Computed values

At the r2SCAN level, SrZrPd4Ga4 in P4mm (remark: doubtful: it includes the strain energy of another functional's geometry) shows an E_f of -0.66 eV/atom.
According to PBEsol, Lu2InGaO6 in P-6m2 has a lowest optical-branch frequency at the BZ center (negative for an imaginary mode) of -59.00 cm⁻¹.
According to PBE, Nb5VN3 in Cm ((001)-plane biaxial strain: -1.5%) has a DOS within ~0.2 eV of EF of 0.440 states/eV per atom, an elastic strain energy of 8.474 meV/atom and an average in-plane stress (σxx + σyy)/2 (tensile > 0) of -6.980 GPa.
At the PW91 level, HfTiS4 in Pc shows an electron effective mass m* of 0.87 m0.
According to PBE, MoGePt in I4mm has an E_f of -0.04 eV/atom.
According to PBEsol, RbI in P63/mmc (P = 1 GPa, initial space group P63/mmc) has an average volume per atom of 45.0 Å³/atom. In experiments on RbI (Fm-3m) at ambient pressure, the volume is 49.47 Å³/atom (diffraction).
At the BLYP level, IrCoNi2Si4 in Pm (remark: doubtful: it includes the strain energy of another functional's geometry) shows an E_f of -0.31 eV/atom.
At the PBE+D3(BJ) level, AuBiO2 in P4mm shows an E_f of -0.34 eV/atom.
According to EAM (force field), Ni2Al in P-3m1 (+3% uniaxial strain along [11-20]) has an elastic strain energy of 4.700 meV/atom and a longitudinal stress in uniaxial tension (+) or compression (−) of 4.716 GPa.
According to PET-OMat-S (machine-learned potential), NaTlO in P63mc (+1% biaxial strain in the (0001) plane, other dimensions held) has an elastic strain energy of 1.030 meV/atom and an average in-plane stress (σxx + σyy)/2 (tensile > 0) of 0.758 GPa.
At the PET-OMat-S+D3(BJ) (machine-learned potential) level, wurtzite CdTe in P63mc (+1% uniaxial strain along [1-100]) (remark: without LO-TO splitting) shows a top zone-centre optical mode of 147 cm⁻¹. In the lab, unstrained CdTe (F-43m) shows a highest zone-centre phonon of 141 cm⁻¹ (Raman scattering).
At the PBE level, Ta2NbCN2 in Pm (+2.25% uniaxial strain along [010]) shows a DOS within ~0.2 eV of EF of 0.232 states/eV per atom, an elastic strain energy of 10.48 meV/atom and a longitudinal stress in uniaxial tension (+) or compression (−) of 12.45 GPa.